Mo4S5Se3 [P3m1] by HSEsol -> calculated max. energy gap near E_F 0.591 eV, calculated ε(lowest unoccupied) − ε(highest occupied) 0.591 eV
yttrium aluminum nitride YAlN₂ [R3̄m], Mg substitutional on Y (Mg_{Y}), 1 in 7 by r2SCAN -> substitutional energy 2.2 eV
MoSTe, nanosheet by HSE06 (remark: doubtful) -> CBM depth below vacuum 4.8 eV
CoPtNi intermetallic [P4/nmm], (100) surface plane, 5.3 Å film by PBEsol (remark: doubtful) -> magnetization M 1.0 μB/atom
WMoS2Se2 [P-6m2], Nb substituting for W, 1 in 4 by PBE+D3(BJ) -> lattice parameter a 3.236 angstrom, lattice parameter c 12.29 angstrom, ⟨d_NN⟩ (dopant site, 6-fold coordination) 2.450 angstrom, relative change in volume per atom 0.330 %
Au₄In₇Sn intermetallic [P4̄3m] by PW91 -> DOS within ~0.4 eV of E_F 0.362 states/eV per atom
α-chromia, neutral Cr interstitial (Crᵢ), 40-atom cell by PBEsol+U (remark: doubtful: the moment doesn't fit the electron count, so bands are partly filled on this k-mesh) -> total magnetic moment per cell 1.68 μB, maximum spin magnetic moment on a single atom 3.025 μB
15R-silicon carbide [R3m], B substitutional on Si (B_{Si}) (site 4 of 5), 1 in 20 by PBE -> substitutional energy 2.4 eV
TiSSe, nanosheet by PBEsol -> lattice parameter a 3.407 angstrom, z_max − z_min of the atomic positions 2.975 angstrom
Na2MoO4 [Fd-3m] by HSE06@PBE -> calculated band gap E_g 6.3 eV; vs observed: optical gap = 4.57 eV (absorption edge from [F(R)hv]^2 plot, UV-Vis diffuse reflectance)
niobium tungsten molybdenum silicide NbWMoSi₆ [I4mm], neutral Mo-on-W antisite (Mo_{W}), 36-atom cell by BLYP -> DOS within ~0.4 eV of E_F 0.227 states/eV per atom
Ba2ZrSnO6 [I4/m], neutral Ba vacancy, 30-atom cell by PBE -> average outward breathing displacement of the defect's nearest neighbours 0.066 angstrom, maximum atomic displacement in the host lattice 0.117 angstrom
SnSi3 [C2/m] by r2SCANh -> calculated band gap E_g 0.8 eV
orthorhombic GeS [Pnma], sheet, 4 layers by rev-vdW-DF2 -> average nearest-neighbour interatomic distance 2.449 angstrom, z_max − z_min of the atomic positions 18.43 angstrom, mean spacing of neighbouring layers 5.267 angstrom
Bi4Sb2Te9 [C2/m] by PET-OMat-S+D3(BJ) (machine-learned potential) -> E_f -0.2 eV per atom
rock-salt AgCl [Fm-3m] by LDA -> average volume per atom 20 A^3/atom; vs observed: volume = 21.33 Å³/atom (diffraction)